Simulation summary

Formula  Symmetry  Method  Remark  Result  observed
Ti3Cr2Na3O10  #10  r²SCAN+U  -  maximum on-site magnetic moment 2.76 μB; spontaneous magnetization 0.00 T; energy advantage of parallel spin alignment over the best alternative arrangement -137 meV per magnetic atom  -
Zr2CuNaF11  #2  r2SCAN  the magnetic order is undecided  maximum on-site magnetic moment 0.80 μB; spontaneous magnetization 0.06 T; energy advantage of parallel spin alignment over the best alternative arrangement 0.0 meV per magnetic atom  -
RaIrF6  R-3  r2SCAN  the magnetic order is undecided  maximum on-site magnetic moment 0.51 μB; spontaneous magnetization 0.10 T; energy advantage of parallel spin alignment over the best alternative arrangement 0.0 meV per magnetic atom  -
BaSrTiReO6  P4/nmm  r2SCAN  -  maximum on-site magnetic moment 1.12 μB; spontaneous magnetization 0.00 T; Fermi-level spin polarization magnitude 0.0 %; energy advantage of parallel spin alignment over the best alternative arrangement -192 meV per magnetic atom  -
CrPt6Ge  Fm-3m  PBE  -  maximum on-site magnetic moment 2.90 μB; spontaneous magnetization 0.29 T; Fermi-level spin polarization magnitude 40 %; energy advantage of parallel spin alignment over the best alternative arrangement 63 meV per magnetic atom  -
Os4EuNaP4  #123  r2SCAN  -  maximum on-site magnetic moment 6.80 μB; spontaneous magnetization 0.00 T; Fermi-level spin polarization magnitude 0.0 %; energy advantage of parallel spin alignment over the best alternative arrangement -4 meV per magnetic atom  -
CdEuSbH  #129  r2SCAN  the magnetic order is undecided  maximum on-site magnetic moment 6.70 μB; spontaneous magnetization 0.93 T; Fermi-level spin polarization magnitude 76 %; energy advantage of parallel spin alignment over the best alternative arrangement 3 meV per magnetic atom  -
Al3Mo2Ti7  #139  r2SCAN  -  maximum on-site magnetic moment 1.39 μB; spontaneous magnetization 0.20 T; Fermi-level spin polarization magnitude 9 %; energy advantage of parallel spin alignment over the best alternative arrangement 2 meV per magnetic atom  -
MnPO4  #82  r²SCAN+U  -  maximum on-site magnetic moment 3.27 μB; spontaneous magnetization 0.00 T; energy advantage of parallel spin alignment over the best alternative arrangement -1 meV per magnetic atom  -
TaMnO2F4  #1  r²SCAN+U  -  maximum on-site magnetic moment 3.26 μB; spontaneous magnetization 0.00 T; energy advantage of parallel spin alignment over the best alternative arrangement -1.6 meV per magnetic atom  -
ZnMnP  #129  r2SCAN  -  maximum on-site magnetic moment 3.09 μB; spontaneous magnetization 0.00 T; Fermi-level spin polarization magnitude 0.0 %; energy advantage of parallel spin alignment over the best alternative arrangement -56 meV per magnetic atom  -
Mn3La3CaI  #166  PBE  -  maximum on-site magnetic moment 3.78 μB; spontaneous magnetization 0.53 T; Fermi-level spin polarization magnitude 53 %; energy advantage of parallel spin alignment over the best alternative arrangement 47 meV per magnetic atom  -
VNaBr3  #161  r²SCAN+U+rVV10  -  maximum on-site magnetic moment 2.61 μB; spontaneous magnetization 0.27 T; energy advantage of parallel spin alignment over the best alternative arrangement 0.9 meV per magnetic atom  -
Sn3OsSc5  #193  r2SCAN  -  maximum on-site magnetic moment 0.21 μB; spontaneous magnetization 0.00 T; Fermi-level spin polarization magnitude 0.0 %; energy advantage of parallel spin alignment over the best alternative arrangement -3 meV per magnetic atom  -
Ni2OF2  #164  r²SCAN+rVV10  -  maximum on-site magnetic moment 1.64 μB; spontaneous magnetization 0.00 T; energy advantage of parallel spin alignment over the best alternative arrangement -88 meV per magnetic atom  -
Ba9Mn2O9  I4/mmm  r2SCAN  -  maximum on-site magnetic moment 3.73 μB; spontaneous magnetization 0.00 T; Fermi-level spin polarization magnitude 0.0 %; energy advantage of parallel spin alignment over the best alternative arrangement -98 meV per magnetic atom  -
NiFeU  #74  r2SCAN  -  maximum on-site magnetic moment 2.15 μB; spontaneous magnetization 0.15 T; Fermi-level spin polarization magnitude 54 %  -
MnBePr2O6  #148  r2SCAN  4f moments left out  maximum on-site magnetic moment 2.44 μB; spontaneous magnetization 0.00 T; energy advantage of parallel spin alignment over the best alternative arrangement -12 meV per magnetic atom  -
NiCsO2  #227  r²SCAN+U  -  maximum on-site magnetic moment 1.77 μB; spontaneous magnetization 0.00 T; energy advantage of parallel spin alignment over the best alternative arrangement -491 meV per magnetic atom  -
InCo2ZnSe4  #111  r2SCAN  -  maximum on-site magnetic moment 2.10 μB; spontaneous magnetization 0.00 T; Fermi-level spin polarization magnitude 0.0 %; energy advantage of parallel spin alignment over the best alternative arrangement -31 meV per magnetic atom  -
MnNiLa2O6  #51  r2SCAN  -  maximum on-site magnetic moment 2.60 μB; spontaneous magnetization 0.00 T; energy advantage of parallel spin alignment over the best alternative arrangement -8 meV per magnetic atom  MnNiLa2O6 (P21/c): saturation moment per atom 0.439 μB (polycrystal, 5 K, magnetization up to 5 T); MnNiLa2O6 (double perovskite): ordered moment 3 μB (ceramic, for Mn, neutron diffraction)
Pd2RbCsF6  #123  r²SCAN+rVV10  -  maximum on-site magnetic moment 1.21 μB; spontaneous magnetization 0.00 T; energy advantage of parallel spin alignment over the best alternative arrangement -386 meV per magnetic atom  -
MnClF2  I4/mcm  r²SCAN+U+rVV10  -  maximum on-site magnetic moment 3.41 μB; spontaneous magnetization 0.69 T; Fermi-level spin polarization magnitude 100 %; energy advantage of parallel spin alignment over the best alternative arrangement 59 meV per magnetic atom  -
AuMnGe  #216  r2SCAN  -  maximum on-site magnetic moment 4.15 μB; spontaneous magnetization 0.85 T; Fermi-level spin polarization magnitude 35 %; energy advantage of parallel spin alignment over the best alternative arrangement 125 meV per magnetic atom  -